When tetragonal Co<sub>2</sub>ZnSi (P4/mmm) is calculated with DFT-r2SCAN, the cell volume per atom is 10.9 A^3/atom.
When rhombohedral ScGeSe<sub>3</sub> (R-3) is calculated with DFT-r2SCAN, the cell volume per atom is 26.0 A^3/atom.
When trigonal LiAgI<sub>2</sub> (P3m1) is calculated with DFT-r2SCAN, the cell volume per atom is 34.3 A^3/atom.
When rhombohedral HgCdTeSe (R3m) is calculated with r²SCAN+rVV10, the cell volume per atom is 31.6 A^3/atom.
We ran DFT-r2SCAN on orthorhombic Y<sub>3</sub>GeSe<sub>2</sub> (Immm) and found that its cell volume per atom is 24.6 A^3/atom.
When orthorhombic tetraindium tritelluride (In<sub>4</sub>Te<sub>3</sub>) (Pnnm) is calculated with r²SCAN+rVV10, the cell volume per atom is 32.1 A^3/atom. In the lab, it shows a volume of 31.62 Å³/atom (diffraction).
We ran DFT-r2SCAN on tetragonal Fe<sub>2</sub>Ni<sub>5</sub>Al (P4/mmm) and found that its cell volume per atom is 11.1 A^3/atom.
When LaV3O9 (C2221) is calculated with HSEsol, the cell volume per atom is 15.9 A^3/atom.
When monoclinic SrMn<sub>4</sub>O<sub>8</sub> (C2/m) is calculated with DFT-r2SCAN, the cell volume per atom is 13.7 A^3/atom.
When orthorhombic Y<sub>3</sub>Co (Pnma) (spin-restricted) is calculated with DFT-r2SCAN, the cell volume per atom is 26.0 A^3/atom.
We ran DFT-r2SCAN on monoclinic Ca<sub>2</sub>Si<sub>5</sub>N<sub>8</sub> (Cc) and found that its cell volume per atom is 12.0 A^3/atom.
When monoclinic K<sub>2</sub>Cd<sub>3</sub>SnAs<sub>4</sub> (Cm) is calculated with r²SCAN+rVV10, the cell volume per atom is 27.5 A^3/atom.